First-principles data

- Zr3CN (space group R3c): GGA-PBEsol density of states within about 0.4 eV of the Fermi level 0.613 states/eV per atom
- Ag3Al4 (space group C2/m): EAM (force field) (remark: doubtful: it relaxed to a cell whose proportions differ from the given one's by over 8%) shear modulus (Hill average) 29.64 GPa, Young's modulus (Hill average) 81.18 GPa
- (11-20)-oriented wurtzite CdTe surface (space group P6_3mc), 9.4-Å-thick slab: GGA-PBE mean distance to the nearest neighbour 2.811 Å, distance between the film's outermost nuclei 7.440 Å, shortest distance between two atoms 2.791 Å
- ScGa2AlN4 (space group P-42m): PET-MAD-S 1.6 (machine-learned potential) volume 12 Å³ per atom
- (100)-oriented LaNiZnSi surface (space group Cmmm), 10.4-Å-thick slab: r²SCAN work function 3.6 eV
- GaAlN2 (space group Pmn21): GW (G0W0 from PBE) calculated band gap 4.4 eV
- Pt5Au3 (space group I4/mmm), Ag substituting for Au (Ag_Au) (next to 4 Au and 8 Pt), 1 of 12 replaced: RPBE density of states within about 0.4 eV of the Fermi level 0.898 states/eV per atom
- BeTiB (space group P-6m2), (11-20) surface, 6.6 Å film: GGA-PBE surface energy 3.3 J/m²
- FeNi (space group R-3m): GGA-PBE volume 11 Å³ per atom [expt.: FeNi (P4/mmm): volume = 11.49 Å³/atom (diffraction)]
- (11-20)-oriented In5P2As3 surface (space group R3m), 4.3-Å-thick slab: GGA-PBE electron affinity 3.6 eV
- Si4H, freestanding sheet: GGA-PBEsol electron affinity 3.9 eV
- Ga2AlAs3 (space group P3m1), (11-20) surface, 4.1 Å film: GGA-PBE ionization potential 5.4 eV
- zinc-blende GaP (space group F-43m): SCAN highest zone-centre vibration of the computed cell 373.4 cm⁻¹
- Mg3ZnSi4N8 (space group P1): GGA-PBE hole mass (harmonic mean over directions) 1.222 m_e, energy of mixing from MgSiN2 and ZnSiN2 in the Pna21 structure -1.808 meV/atom
- 2H-CdI2 (space group P-3m1), sheet, 3 layers: MS2 electron affinity 3.8 eV
- TiMoSi2 (space group Pmn21), (100) surface, 5.9 Å film: GGA-PBE surface energy 1.9 J/m²